Calculated properties

* Mg₄SiGe₃P₂As₆ in P1, +1.5% uniaxial strain along [001]: r2SCAN meta-GGA cell length a 6.786 angstrom, cell length b 6.825 angstrom, c 8.463 angstrom, density 3.739 g/cm3, average nearest-neighbor distance ⟨d_NN⟩ 2.405 angstrom, distance from arsenic to the closest atom in its first coordination shell 2.357 angstrom
* InBr in Cmcm, -1.5% biaxial strain in the (010) plane: DFT (PBEsol) cell length a 4.400 angstrom, cell length b 12.15 angstrom, c 4.412 angstrom, density 5.484 g/cm3, average nearest-neighbor distance ⟨d_NN⟩ 3.002 angstrom, distance from bromine to the closest atom in its first coordination shell 3.002 angstrom [expt.: InBr (Cmcm): a = 4.46, b = 12.39, c = 4.73 Å (diffraction, on the paper's own axes); unstrained InBr (orthorhombic, Cmcm): density 4.96 g/cm³]
* AlSb in R3̄m, at 2 GPa: r2SCAN meta-GGA cell length a 3.217 angstrom, c 14.64 angstrom, density 5.647 g/cm3, average nearest-neighbor distance ⟨d_NN⟩ 3.066 angstrom, distance from aluminum to the closest atom in its first coordination shell 3.066 angstrom, longest center-to-vertex distance in the Al coordination polyhedron 3.217 angstrom [expt.: AlSb (cubic, F-43m) at ambient pressure: density 4.26 g/cm³ (298 K)]
* Na₂BeGeAs₂ in P3m1: r2SCAN meta-GGA cell length a 3.790 angstrom, c 10.24 angstrom, density 3.616 g/cm3, average nearest-neighbor distance ⟨d_NN⟩ 2.600 angstrom
* Ga₂AlB₂As₅ in Cm: r2SCAN meta-GGA cell length a 19.75 angstrom, cell length b 3.740 angstrom, c 5.299 angstrom, density 4.952 g/cm3, average nearest-neighbor distance ⟨d_NN⟩ 2.217 angstrom, conventional unit cell angle β 105.5 deg
* Ti₂TaAl₃ in Cmmm: r2SCAN meta-GGA cell length a 3.987 angstrom, cell length b 11.93 angstrom, c 4.076 angstrom, density 6.127 g/cm3, average nearest-neighbor distance ⟨d_NN⟩ 2.808 angstrom, distance from tantalum to the closest atom in its first coordination shell 2.809 angstrom
* YbZn₂P₂ in P3̄m1: DFT (PBEsol) cell length a 3.980 angstrom, density 6.813 g/cm3, average nearest-neighbor distance ⟨d_NN⟩ 2.487 angstrom [expt.: a = 4.035, c = 6.774 Å (X-ray diffraction)]
* Sr₂Cu₂O₅ in Pbam, +1.2% uniaxial strain along [100]: r2SCAN meta-GGA cell length a 5.544 angstrom, cell length b 10.85 angstrom, c 3.691 angstrom, density 5.717 g/cm3, average nearest-neighbor distance ⟨d_NN⟩ 2.022 angstrom, distance from copper to the closest atom in its first coordination shell 1.844 angstrom [expt.: Sr2Cu2O5 (Pbam): a = 5.424, b = 10.837, c = 3.731 Å (powder X-ray diffraction, on the paper's own axes)]
* C₄₀H₆₀N₂O₆ in P1̄, at 1 GPa: rVV10 cell length a 4.796 angstrom, cell length b 10.43 angstrom, c 16.32 angstrom, density 1.372 g/cm3, average nearest-neighbor distance ⟨d_NN⟩ 1.128 angstrom, distance from nitrogen to the closest atom in its first coordination shell 1.366 angstrom [expt.: C40H60N2O6 (P-1): a = 5.097, b = 10.746, c = 16.604 Å (single crystal, 120 K, single-crystal X-ray diffraction, on the paper's own axes)]
* Ge3S2Te4 in P3m1, -1% biaxial strain in the (0001) plane: r2SCAN+rVV10 cell length a 3.631 angstrom, c 19.75 angstrom, density 5.835 g/cm3, average nearest-neighbor distance ⟨d_NN⟩ 2.649 angstrom, distance from germanium to the closest atom in its first coordination shell 2.475 angstrom, longest center-to-vertex distance in the Ge coordination polyhedron 2.784 angstrom
* CrPd₂Ag in P4/mmm, at 16 GPa: DFT (PBEsol) cell length a 3.865 angstrom, c 3.656 angstrom, density 11.33 g/cm3, average nearest-neighbor distance ⟨d_NN⟩ 2.660 angstrom, distance from palladium to the closest atom in its first coordination shell 2.660 angstrom, longest center-to-vertex distance in the Pd coordination polyhedron 2.733 angstrom
* TaCoNi₂ in Amm2, -1.5% biaxial strain in the (001) plane: r2SCAN meta-GGA cell length a 4.087 angstrom, cell length b 5.108 angstrom, c 8.925 angstrom, density 12.74 g/cm3, average nearest-neighbor distance ⟨d_NN⟩ 2.471 angstrom, distance from nickel to the closest atom in its first coordination shell 2.434 angstrom
* FeAl in Pm3̄m: DFT (PBEsol) cell length a 2.846 angstrom, density 5.968 g/cm3, average nearest-neighbor distance ⟨d_NN⟩ 2.464 angstrom, distance from aluminum to the closest atom in its first coordination shell 2.464 angstrom, longest center-to-vertex distance in the Al coordination polyhedron 2.464 angstrom [expt.: a = 2.903 Å (CsCl type), density 5.56 g/cm³]
* Hf₃ZrPd₄Ge₄ in Cm, +1% uniaxial strain along [100]: r2SCAN meta-GGA cell length a 15.36 angstrom, cell length b 4.262 angstrom, c 7.409 angstrom, density 10.55 g/cm3, average nearest-neighbor distance ⟨d_NN⟩ 2.611 angstrom, distance from hafnium to the closest atom in its first coordination shell 2.714 angstrom
* FrK₂AgAu₂Bi₂ in C2/m: r2SCAN meta-GGA cell length a 10.89 angstrom, cell length b 6.547 angstrom, c 8.384 angstrom, density 7.457 g/cm3, average nearest-neighbor distance ⟨d_NN⟩ 3.132 angstrom, conventional unit cell angle β 114.6 deg
* Al₃N₂As in Cmc2₁, +0.75% biaxial strain in the (001) plane: HSE06 hybrid DFT cell length a 10.36 angstrom, cell length b 5.849 angstrom, c 5.349 angstrom, density 3.768 g/cm3, average nearest-neighbor distance ⟨d_NN⟩ 2.004 angstrom, distance from nitrogen to the closest atom in its first coordination shell 1.909 angstrom